Within mBJ, CsGaS₂-mC16 (+0.5% [010] uniaxial strain) is found to have a calculated smallest direct gap of 4.474 eV.

cobalt monogermanide (CoGe) in R3̄m (+1% (112̄0) biaxial strain) was studied in LDA (VWN), where its density of states within about 0.2 eV of the Fermi level equals 0.934 states/eV per atom, its mean Fermi velocity equals 3.161 10⁵ m/s and its largest spin moment on one atom equals 0.001 μB.

CoIn₂Ni in P4/mmm (-0.8% (001) biaxial strain) was studied in DFT (PBEsol) (remark: without LO-TO splitting), where its highest zone-center phonon equals 198 cm-1.

CHf₂N₂Zr in I4/mmm (-1.6% (001) biaxial strain) was studied in revPBE, where its density of states within about 0.2 eV of the Fermi level equals 0.235 states/eV per atom.

Within DFT (PBEsol), CuFePt₂ in Pmmm (+1% [010] uniaxial strain) is found to have a lattice constant a of 3.557 Å, a lattice constant b of 3.912 Å, a lattice constant c of 3.885 Å, a density of 15.65 g/cm³, a mean distance to the nearest neighbour of 2.634 Å and a shortest distance from Fe to its first shell of neighbours of 2.634 Å. Measurements on unstrained CuFePt2 (tulameenite, P4/mmm) find a density of 15.6 g/cm³ (calculated from lattice constants, X-ray cell).

Within optB88-vdW, CdCu in Pm3̄m (+1.5% (001) biaxial strain) (remark: doubtful) is found to have an energy relative to the unstrained cell of 1.749 meV/atom.

Within r2SCAN meta-GGA, TaW in Cmmm (-4.5% [010] uniaxial strain) is found to have a lowest optical phonon at the zone centre (negative if imaginary) of 131.1 cm⁻¹.

MgMnTe₂ in P3m1 was studied in PET-OMat-S+D3(BJ) (machine-learned potential) (remark: not the ground state), where its shear modulus (Hill average) equals 9.51 GPa, its Young's modulus (Hill average) equals 26.41 GPa, its elastic constant C11 equals 54.94 GPa, its elastic constant C12 equals 37.04 GPa, its elastic constant C13 equals 28.03 GPa and its elastic constant C33 equals 57.54 GPa.

Within GW (G0W0 from PBE), vacancy-ordered double perovskite potassium hexachlorotitanate is found to have a calculated smallest direct gap of 4.636 eV.

AgTi in P4/nmm (using the TiCu cell parameters) was studied in DFT (PBE), where its density of states within about 0.2 eV of the Fermi level equals 0.467 states/eV per atom and its mean Fermi velocity equals 4.764 10⁵ m/s.

GaIn₃S₂Se₂ in R3m (-1.5% (0001) biaxial strain) was studied in PBE+D3(BJ), where its volume equals 25.9 Å³/atom.

CoRh in R3̄m was studied in DFT-LDA, where its density of states within about 0.2 eV of the Fermi level equals 1.678 states/eV per atom, its mean Fermi velocity equals 3.371 10⁵ m/s, its spin polarisation near the Fermi level equals -13.59 % and its largest spin moment on one atom equals 1.702 μB.

Within r²SCAN+D3(BJ)+SOC, zinc-blende silver bromide is found to have a volume of 29.8 Å³/atom. In the lab, AgBr (Fm-3m) shows a volume of 24.07 Å³/atom (diffraction).

strontium titanate (SrTiO₃) in P6₃/mmc (+3.6% (0001) biaxial strain, out-of-plane dimension fixed) was studied in DFT (PBE), where its mean distance to the nearest neighbour equals 2.140 Å, its shortest distance from Sr to its first shell of neighbours equals 2.703 Å and its longest distance from Sr to its first shell of neighbours equals 2.935 Å.

CuMoNiRu in F4̄3m was studied in DFT (PBE), where its calculated band gap equals 0.00 eV.

Within r2SCAN meta-GGA, zinc silicon nitride (ZnSiN₂) in R3m is found to have a volume of 10.5 Å³/atom.